Simulation summary

| Compound | Space group | Case | measured | Method | Remark | Result |
|---|---|---|---|---|---|---|
| trigonal chromium hafnium niobium nitride CrHf₄NbN₆ | P3̄m1, #164 | uniaxially strained by -1.2% along [0001] | - | PBEsol | - | net magnetic moment 0.1 μB/atom |
| tetragonal Li₂AuAsS₄ | P4̄2m, #111 | - | - | r2SCAN | doubtful: it includes the strain energy of another functional's geometry | formation energy -0.6 eV/atom |
| CuZnAs | F-43m | +1% biaxial strain in the (001) plane | - | PBEsol | - | density of states within about 0.2 eV of the Fermi level 0.117 states/eV per atom; energy relative to the unstrained cell 0.378 meV/atom; mean in-plane stress, positive in tension 0.297 GPa |
| AsSbSeTe₂ | - | two-dimensional crystal | - | HSE06 | doubtful | ionization energy 5.8 eV |
| monoclinic aluminum scandium indium nitride Al₂ScIn₃N₆ | C2, #5 | - | - | PBEsol | - | hole mass (harmonic mean over directions) 0.585 m_e |
| orthorhombic lead tin titanium oxide Pb₂SnTiO₆ | Pmm2, #25 | - | - | r2SCAN | - | calculated band gap 2.7 eV |
| ZnPb2 | I4/mcm | - | - | PET-OMAD-S (machine-learned potential) | - | lowest optical phonon at the zone centre (negative if imaginary) 34.62 cm⁻¹ |
| β-NiMn | - | - | - | LDA | - | net magnetic moment 2.1 μB/atom |
| hcp gold | - | - | - | SevenNet-l3i5 (machine-learned potential) | - | lowest optical phonon at the zone centre (negative if imaginary) 28.81 cm⁻¹ |
| Bi2SbTe3 | P-3m1 | - | - | PET-OMat-S (machine-learned potential) | - | bulk modulus 46 GPa |
| Ti5Cr2N7 | C2/m | C2/m order with 38% unlike pairs | - | r2SCAN | - | density of states within about 0.4 eV of the Fermi level 0.397 states/eV per atom; spin polarisation near the Fermi level -4.80 %; largest spin moment on one atom 2.413 μB |
| cubic zinc telluride | F4̄3m, #216 | +1% equibiaxial strain in (001) | unstrained ZnTe (F-43m): band gap 2.26 eV | r2SCAN+D3(BJ) | - | calculated smallest direct gap 1.786 eV |
| orthorhombic HgZn₂CdSe₂Te₂ | Cmm2, #35 | [010], [100] shear strain component = +2.25% | - | LAK | - | calculated smallest direct gap 0.765 eV |
| Ba2Sc2CAs2 | P-6m2 | - | - | SevenNet-l3i5 (machine-learned potential) | - | volume 27 Å³/atom |
| Na2LiS3 | Amm2 | - | - | PW91 | doubtful: it includes the strain energy of another functional's geometry | formation energy -0.9 eV/atom |
| hexagonal Ag-Pt compound AgPt | P6̄m2, #187 | - | - | r2SCAN+rVV10 | - | resistivity times mean free path, ρλ (in the basal plane) 7.152 10⁻¹⁶ Ω m²; resistivity times mean free path, ρλ (along c) 13.50 10⁻¹⁶ Ω m² |
| Ti5C2N3 | I4/mmm | - | Ti5C2N3 (alloy, Fm-3m): Young's modulus 459 GPa (298 K, sound velocity); TiC0.40N0.60 (alloy, Fm-3m): shear modulus 199 GPa (296 K, surface Brillouin scattering) | PET-OMat-S (machine-learned potential) | - | shear modulus (Hill average) 180.4 GPa; Young's modulus (Hill average) 436.7 GPa; elastic constant C11 483.7 GPa; elastic constant C12 149.6 GPa; elastic constant C13 120.6 GPa; elastic constant C33 510.6 GPa |
| trigonal indium aluminum arsenide In₂AlAs₃ | P3m1, #156 | - | - | PBE | - | lattice constant a 4.266 Å; lattice constant c 10.46 Å; density 4.847 g/cm³; mean distance to the nearest neighbour 2.574 Å |
| monoclinic indium gallium aluminum phosphide InGa₅Al₂P₈ | Cm, #8 | - | - | GFN1-xTB (tight binding) | without LO-TO splitting | highest zone-center phonon frequency 403 cm-1 |
| monoclinic Ag-In compound AgIn | C2/m, #12 | -1.5% equibiaxial strain in (001) | - | r2SCAN | - | lowest optical phonon at the zone centre (negative if imaginary) 54.61 cm⁻¹ |
| SiGe | I-4m2 | +3% uniaxial strain along [110], other dimensions held | Si0.5Ge0.5 (alloy, amorphous): optical gap 1.45 eV (film, hydrogenated a-Si,Ge:H, about 50 at.% Ge, glow discharge, Tauc plot) | GW (G0W0 from PBE) | - | calculated band gap 0.8 eV |
| CsCl-type RuNb | - | - | - | vdW-DF-cx | - | density of states within about 0.2 eV of the Fermi level 1.553 states/eV per atom; mean Fermi velocity 3.164 10⁵ m/s |
| trigonal V₃WSe₆Te₂ | P3m1, #156 | lattice parameters set to WMo₃Se₆Te₂ values | - | rev-vdW-DF2 | - | mean distance to the nearest neighbour 2.537 Å; mean distance from the V site to its 6 nearest neighbours 2.557 Å |
| B2 RuTi | Pm3̄m, #221 | - | - | r2SCAN | - | density of states within about 0.2 eV of the Fermi level 0.238 states/eV per atom; mean Fermi velocity 6.662 10⁵ m/s |
| hexagonal In₂NI | P6̄m2, #187 | - | - | LDA | doubtful: the gap is so narrow that the bands may be crossed or inverted | calculated smallest direct gap 0.022 eV |
| WReS2Te2 | P-6m2 | - | - | PBEsol | doubtful: it includes the strain energy of another functional's geometry | formation energy -0.2 eV/atom |
| Ge3Hf3N8 | P-6 | -3% biaxial strain in the (0001) plane | - | TPSS | - | calculated smallest direct gap 1.531 eV |
| rhombohedral Zn₅S₄Te | R3m, #160 | - | - | Stillinger-Weber (force field) | - | elastic constant C44 25.20 GPa; Poisson's ratio (Hill average) 0.352; longitudinal speed of sound in a polycrystal 5.863 km/s; transverse speed of sound in a polycrystal 2.804 km/s; elastic Debye temperature 336.1 K |
| L10 PdCo | - | +2% (001) biaxial strain, out-of-plane dimension fixed | unstrained PdCo (phase not stated): ordered moment 2 μB (for Co, neutron diffraction) | PBEsol | - | density of states within about 0.2 eV of the Fermi level 1.350 states/eV per atom; mean Fermi velocity 3.035 10⁵ m/s; spin polarisation near the Fermi level -79.03 %; largest spin moment on one atom 1.934 μB; energy relative to the unstrained cell 14.14 meV/atom; mean in-plane stress, positive in tension 8.420 GPa |
| AgNbO3 | Pm-3m | - | AgNbO3 (Pbcm): volume 12.15 Å³/atom (292 K, diffraction) | PBEsol | - | volume 12 Å³/atom |
| NiCo2SiGe | P-6m2 | +1.5% biaxial strain in the (0001) plane | - | SevenNet-l3i5 (machine-learned potential) | - | volume 13 Å³/atom |
| trigonal nickel bromide | P3̄m1, #164 | initially C2/m | - | LDA | doubtful: it includes the strain energy of another functional's geometry | energy relative to the P42/mnm structure -2.06 meV/atom |